Computed values

[PBEsol] Mn₂RuC₆P₆ [P3̄1m]: formation enthalpy = 1.1 eV atom⁻¹
[PBEsol+D3] ordered In₀.₇₅Ga₀.₂₅P₀.₂₅As₀.₇₅ [Cm], (001) biaxial strain, ε = -2%: calculated band gap = 0.0 eV
[HSE06+D3] ordered Al₀.₂₅In₀.₇₅Se [Cm], P1 ordered phase, 0% dissimilar pairs: volumetric mass density = 4.931 g/cm³, mean nearest-neighbor separation = 2.543 Å, a = 13.71 Å, b = 7.917 Å, cell length c = 8.845 Å, angle β between the conventional lattice vectors a and c = 105.3 degrees
[PBEsol] Sc₂Pd₉Ga [P4/mmm] (remark: without LO-TO splitting): highest-frequency Γ mode without LO–TO splitting = 223 1/cm
[r²SCAN] ordered Sc₀.₁₂₅Al₀.₇₅Ga₀.₁₂₅N [P3m1], +1.2% uniaxial deformation along [0001]: absorption edge at α = 10 μm⁻¹ = 4.315 eV, R at 589 nm = 14.54 %, refractive index at 589 nm = 2.232, optical extinction coefficient at a wavelength of 589 nm = 0.000, refractive index at 193 nm = 2.708, optical extinction coefficient at a wavelength of 193 nm = 0.749
[PBEsol] MgCdCo2Ni2In2 [P-4m2], at 8 GPa: cell volume per atom = 14 Å3/atom
[HSE06] sodium oxide (Na₂O) [P6₃/mmc] (remark: doubtful: it relaxed to a cell whose proportions differ from the given one's by over 8%): cell volume per atom = 25 Å3/atom; vs experimental value: Na2O (Fm-3m): volume 14.25 Å³/atom (diffraction)
[PET-OMat-S (machine-learned potential)] Ca₈Zn₆CdSn [Cmmm] (remark: without LO-TO splitting): highest-frequency Γ mode without LO–TO splitting = 186 1/cm
[r2SCAN-L] Bi2InO4F [C2/m], -1.6% biaxial strain in the (001) plane: calculated lowest direct band-gap energy E_dir = 2.586 eV
[LDA] TeAsCl [P3m1]: Voigt–Reuss–Hill shear modulus = 22.32 GPa, aggregate Young's modulus Y (VRH) = 55.82 GPa, stiffness matrix element C11 = 90.04 GPa, stiffness matrix element C12 = 22.82 GPa, stiffness matrix element C13 = 21.59 GPa
[PBEsol] ordered Nb₃Mo₀.₂₅W₀.₇₅ [I4/mmm]: average DOS within approximately ±0.4 eV of the Fermi level = 1.083 states/eV per atom
[LDA] CoPd2 [Immm], spins up-up-down-down (remark: doubtful): relative energy vs. the run started with all spins parallel = 57.37 meV per Co atom
[r2SCAN+rVV10] PtTaSe₄ [C2/m]: average Pt-site bond length (6 nearest neighbors) = 2.549 Å
[HSE06+D3] yttrium oxyiodide (YOI) [R3̄m]: stiffness matrix element C33 = 26.29 GPa, stiffness matrix element C44 = 4.31 GPa, ν_VRH = 0.275
[TASK] Rb3ReO4 [Imm2] (remark: doubtful): effective mass of electrons = 3.51 m0
[PBEsol] post-perovskite CaPtO₃ (remark: doubtful): hole effective mass (harmonic mean over directions) = 1.986 m0
[r²SCAN] Y₄HfPt₅ [P4/mmm]: formation enthalpy = -1.3 eV atom⁻¹
[r²SCAN] Mg₄Mn₃S₆Se [R3m] (remark: doubtful): effective mass of electrons = 5.68 m0
[PBEsol] Sr₂Ca₂AsBiO [I4mm]: median ħω of optical transitions = 3.432 eV
[PET-MAD-S 1.6 (machine-learned potential)] Cd2ZnS2Se [P3m1], at 6 GPa: cell volume per atom = 22 Å3/atom
[optPBE-vdW] Pd₂PtSn₄ [C2/m]: average DOS within approximately ±0.2 eV of the Fermi level = 0.401 states/eV per atom
[SevenNet-0 (machine-learned potential)] YTiTa₂O₈ [P2]: cell volume per atom = 12 Å3/atom
[PBEsol] AlCuF₆ [R3̄] (remark: doubtful): effective mass of electrons = 5.15 m0
[PBEsol] CdHgZnS₃ [P3m1] (remark: without LO-TO splitting): highest-frequency Γ mode without LO–TO splitting = 321 1/cm
[PBEsol] Ce₂AsCl₂I [P4mm], +1% uniaxial deformation along [001]: maximum spin magnetic moment on a single atom = 0.919 μ_B, strain energy per atom = 0.619 meV/atom, uniaxial normal stress (compression negative) = 0.898 GPa, average DOS within approximately ±0.2 eV of the Fermi level = 2.793 states/eV per atom, spin polarisation near the Fermi level = 96.25 %
[PET-OMat-S+D3(BJ) (machine-learned potential)] Y2ScGaN4 [C2/m]: lowest optical-branch frequency at the BZ center (negative for an imaginary mode) = -33.65 1/cm
[LDA] BaVSbO₆ [P312] (remark: doubtful: it includes the strain energy of another functional's geometry): formation enthalpy = -2.5 eV atom⁻¹
[HSE06+D3] C₆H₈B₂Te₄ [P1̄], pressure: 2 GPa: longest Te bond length in the first coordination shell = 1.669 Å, ΔV/V = -18.31 %
[MS2] MnZrO3 [R3c], -0.75% biaxial strain in the (0001) plane: maximum spin magnetic moment on a single atom = 4.418 μ_B
[PET-OMat-S+D3(BJ) (machine-learned potential)] C3S8 [P-1], at 3 GPa (remark: without LO-TO splitting): highest-frequency Γ mode without LO–TO splitting = 1388 1/cm
[r²SCAN] cesium tin bromide (CsSnBr₃) [P4/mbm], (001) biaxial strain, ε = +1.5%: cell volume per atom = 40 Å3/atom
[rev-vdW-DF2] La₂SnBr₂ [P3̄m1]: volumetric mass density = 5.288 g/cm³, mean nearest-neighbor separation = 3.122 Å, a = 4.565 Å, cell length c = 9.681 Å, average Sn-site bond length (6 nearest neighbors) = 3.205 Å